1. cubic AuMn (Pm-3m, cubic): MACE-MPA-0 (machine-learned potential) (remark: not the ground state) shear modulus (Hill average) 23.29 GPa, Young's modulus (Hill average) 65.41 GPa, elastic constant C11 118.8 GPa, elastic constant C12 111.6 GPa, elastic constant C44 61.60 GPa, Poisson's ratio (Hill average) 0.404
2. orthorhombic As3Ga2In (Imm2, orthorhombic), at 1 gigapascals: GGA-PBEsol shear modulus (Hill average) 36.64 GPa, Young's modulus (Hill average) 93.31 GPa, Poisson's ratio (Hill average) 0.273, longitudinal speed of sound in a polycrystal 4.611 km/s, transverse speed of sound in a polycrystal 2.576 km/s, elastic Debye temperature 295.9 K
3. trigonal Ag2AlGaO4 (P-3m1, trigonal): GGA-PBEsol shear modulus (Hill average) 55.20 GPa, Young's modulus (Hill average) 148.6 GPa, elastic constant C11 267.9 GPa, elastic constant C12 86.76 GPa, elastic constant C13 77.98 GPa
4. trigonal Hg3S2Se (P3m1, trigonal): GGA-PBEsol (remark: doubtful) shear modulus (Hill average) 14.12 GPa, Young's modulus (Hill average) 39.12 GPa, elastic constant C11 80.58 GPa, elastic constant C12 47.97 GPa, elastic constant C13 41.01 GPa, elastic constant C33 89.39 GPa
5. cubic AlMn3Ni4 (Im-3m, cubic): MACE-MPA-0 (machine-learned potential) shear modulus (Hill average) 56.61 GPa, Young's modulus (Hill average) 151.8 GPa, elastic constant C11 181.7 GPa, elastic constant C12 147.5 GPa, elastic constant C44 118.7 GPa
6. orthorhombic ordered InP0.4As0.6 (Imm2, orthorhombic): GGA-PBE (remark: doubtful) shear modulus (Hill average) 27.35 GPa, Young's modulus (Hill average) 69.91 GPa, Poisson's ratio (Hill average) 0.278, Vickers hardness (empirical estimate) 4.130 GPa, longitudinal speed of sound in a polycrystal 4.196 km/s, transverse speed of sound in a polycrystal 2.327 km/s
7. R8 Si (R-3, rhombohedral): GGA-PBE shear modulus (Hill average) 63.84 GPa, Young's modulus (Hill average) 151.3 GPa, energy relative to the Cmcm structure 69.38 meV/atom, Poisson's ratio (Hill average) 0.185, Vickers hardness (empirical estimate) 9.639 GPa, longitudinal speed of sound in a polycrystal 8.033 km/s; vs observed: Si (Fd-3m): shear modulus = 64.1 GPa, Young's modulus = 179 GPa (single crystal, 298 K, whisker); Si (amorphous): Poisson's ratio = 0.22 (298 K); Si (diamond structure, Fd-3m): longitudinal speed of sound = 8433 m/s; Si (diamond, Fd-3m): Knoop hardness = 1150 kgf/mm² (300 K)
8. tetragonal InNaO (P4/mmm, tetragonal): MACE-MPA-0 (machine-learned potential) shear modulus (Hill average) 37.93 GPa, Young's modulus (Hill average) 94.37 GPa, highest zone-centre vibration of the computed cell 376.2 cm⁻¹
9. fluorite-type O2Sn, lattice fixed to that of ZrO2: PET-OMat-S (machine-learned potential) shear modulus (Hill average) 51.63 GPa, Young's modulus (Hill average) 143.0 GPa, elastic constant C11 474.4 GPa, elastic constant C12 73.31 GPa, elastic constant C44 10.43 GPa, Poisson's ratio (Hill average) 0.385; vs observed: unstrained O2Sn (P42/mnm): shear modulus = 98 GPa (polycrystal, ultrasonic), Young's modulus = 263 GPa (298 K), Poisson's ratio = 0.29 (single crystal, Voigt-Reuss-Hill average of ultrasonic elastic constants)
10. Sr2HfGeO6 (Fm-3m): MACE-MPA-0+D3(BJ) (machine-learned potential) shear modulus (Hill average) 105.5 GPa, Young's modulus (Hill average) 263.3 GPa, elastic constant C11 317.7 GPa, elastic constant C12 101.6 GPa, elastic constant C44 103.9 GPa, Poisson's ratio (Hill average) 0.247
11. monoclinic Se2Zr (P21/c, monoclinic): DFT-LDA shear modulus (Hill average) 30.43 GPa, Young's modulus (Hill average) 76.93 GPa, Poisson's ratio (Hill average) 0.264, longitudinal speed of sound in a polycrystal 3.909 km/s, transverse speed of sound in a polycrystal 2.214 km/s
12. tetragonal ordered HgS0.6Te0.4 (I-4m2, tetragonal): Stillinger-Weber (force field) shear modulus (Hill average) 16.86 GPa, Young's modulus (Hill average) 45.78 GPa, elastic constant C11 70.94 GPa, elastic constant C12 39.03 GPa, elastic constant C13 47.32 GPa, elastic constant C33 74.46 GPa
13. Zn2CdHgTe4 (P-42m): Stillinger-Weber (force field) shear modulus (Hill average) 18.30 GPa, Young's modulus (Hill average) 48.64 GPa, elastic constant C11 67.95 GPa, elastic constant C12 40.70 GPa, elastic constant C13 36.32 GPa, elastic constant C33 64.99 GPa
14. YInN2 (I4/mmm): SevenNet-0 (machine-learned potential) shear modulus (Hill average) 77.70 GPa, Young's modulus (Hill average) 198.9 GPa, highest zone-centre vibration of the computed cell 504.4 cm⁻¹, energy relative to the P4/nmm order -5.971 meV/atom
15. trigonal As2Be2Mg (P-3m1, trigonal): vdW-DF-cx (remark: doubtful) shear modulus (Hill average) 46.00 GPa, Young's modulus (Hill average) 122.4 GPa, elastic constant C11 236.3 GPa, elastic constant C12 83.94 GPa, elastic constant C13 53.19 GPa, elastic constant C33 232.5 GPa
16. orthorhombic O6PbSc2Sn (Pmn21, orthorhombic): MACE-MPA-0 (machine-learned potential) shear modulus (Hill average) 61.50 GPa, Young's modulus (Hill average) 160.9 GPa
17. tetragonal NbO6RuSr2 (P4/mmm, tetragonal): SevenNet-0 (machine-learned potential) shear modulus (Hill average) 62.40 GPa, Young's modulus (Hill average) 165.4 GPa, elastic constant C11 269.5 GPa, elastic constant C12 103.2 GPa, elastic constant C13 98.15 GPa, elastic constant C33 285.6 GPa
18. cubic Br3CsTl (Pm-3m, cubic): SevenNet-0 (machine-learned potential) shear modulus (Hill average) 7.11 GPa, Young's modulus (Hill average) 18.76 GPa, elastic constant C11 34.35 GPa, elastic constant C12 8.73 GPa, elastic constant C44 4.69 GPa, Poisson's ratio (Hill average) 0.319
19. cubic AgAu3 (Pm-3m, cubic), lattice fixed to that of CuAu3: PET-OMat-S (machine-learned potential) shear modulus (Hill average) 31.00 GPa, Young's modulus (Hill average) 88.24 GPa, elastic constant C11 212.7 GPa, elastic constant C12 181.6 GPa, elastic constant C44 49.04 GPa, Poisson's ratio (Hill average) 0.423
20. tetragonal NbO4W (P-421m, tetragonal): CHGNet 0.3.0 (machine-learned potential) (remark: doubtful: it relaxed to a cell whose proportions differ from the given one's by over 8%) shear modulus (Hill average) 40.63 GPa, Young's modulus (Hill average) 112.7 GPa, elastic constant C11 177.9 GPa, elastic constant C12 150.9 GPa, elastic constant C13 151.9 GPa, elastic constant C33 260.1 GPa
21. monoclinic AlCu2InO4 (C2/m, monoclinic): SevenNet-l3i5 (machine-learned potential) shear modulus (Hill average) 51.92 GPa, Young's modulus (Hill average) 139.4 GPa
22. tetragonal AgLaO6Ti2 (P4/mmm, tetragonal): GGA-PBE shear modulus (Hill average) 79.73 GPa, Young's modulus (Hill average) 208.9 GPa, elastic constant C11 311.8 GPa, elastic constant C12 97.38 GPa, elastic constant C13 134.2 GPa
23. trigonal Ba2O9SrZr3 (P-3m1, trigonal): rigid-ion Morse (force field) shear modulus (Hill average) 102.6 GPa, Young's modulus (Hill average) 258.9 GPa, elastic constant C11 310.8 GPa, elastic constant C12 104.0 GPa, elastic constant C13 127.8 GPa, elastic constant C33 285.3 GPa
24. monoclinic O8Pt3Rh (P2/m, monoclinic): MACE-MPA-0 (machine-learned potential) shear modulus (Hill average) 77.05 GPa, Young's modulus (Hill average) 201.2 GPa
25. orthorhombic Mo3Ti2V3 (Pmm2, orthorhombic): PET-OMat-S (machine-learned potential) shear modulus (Hill average) 38.66 GPa, Young's modulus (Hill average) 108.0 GPa
26. orthorhombic Co2O4Ta (Imma, orthorhombic): PET-OMat-S (machine-learned potential) shear modulus (Hill average) 55.60 GPa, Young's modulus (Hill average) 147.7 GPa, Poisson's ratio (Hill average) 0.328, longitudinal speed of sound in a polycrystal 5.419 km/s, transverse speed of sound in a polycrystal 2.739 km/s, elastic Debye temperature 403.7 K
27. Mn2FeCo (Pmm2): MEAM (force field) shear modulus (Hill average) 50.38 GPa, Young's modulus (Hill average) 137.5 GPa, Poisson's ratio (Hill average) 0.364, longitudinal speed of sound in a polycrystal 5.458 km/s, transverse speed of sound in a polycrystal 2.521 km/s, elastic Debye temperature 371.7 K
28. Hf2Zr2GeO10 (R-3m): MACE-MPA-0 (machine-learned potential) shear modulus (Hill average) 88.84 GPa, Young's modulus (Hill average) 236.4 GPa, elastic constant C11 354.1 GPa, elastic constant C12 157.4 GPa, elastic constant C13 197.8 GPa, elastic constant C33 280.7 GPa
29. ScGaAlN3 (P3m1): PET-OMat-S (machine-learned potential) shear modulus (Hill average) 72.48 GPa, Young's modulus (Hill average) 188.6 GPa, elastic constant C11 285.5 GPa, elastic constant C12 97.28 GPa, elastic constant C13 80.47 GPa, elastic constant C33 333.2 GPa
30. monoclinic AgGaSSe (C2, monoclinic), chemically ordered, C2: PET-OMAD-S (machine-learned potential) shear modulus (Hill average) 18.05 GPa, Young's modulus (Hill average) 49.29 GPa, highest zone-centre vibration of the computed cell 335.8 cm⁻¹, energy relative to the I212121 order 2.895 meV/atom, Poisson's ratio (Hill average) 0.365, longitudinal speed of sound in a polycrystal 4.006 km/s
31. cubic AuSn2 (Fm-3m, cubic), lattice fixed to that of IrSn2: PET-OMAD-S (machine-learned potential) shear modulus (Hill average) 13.51 GPa, Young's modulus (Hill average) 39.34 GPa, elastic constant C11 184.8 GPa, elastic constant C12 132.8 GPa, elastic constant C44 8.43 GPa; vs observed: unstrained AuSn2 (Pbca): Young's modulus = 103 GPa (nanoindentation)
32. orthorhombic ordered W0.2Mo0.8C (Amm2, orthorhombic): MACE-MPA-0 (machine-learned potential) shear modulus (Hill average) 167.7 GPa, Young's modulus (Hill average) 439.6 GPa, Poisson's ratio (Hill average) 0.310, longitudinal speed of sound in a polycrystal 7.761 km/s, transverse speed of sound in a polycrystal 4.069 km/s, elastic Debye temperature 622.9 K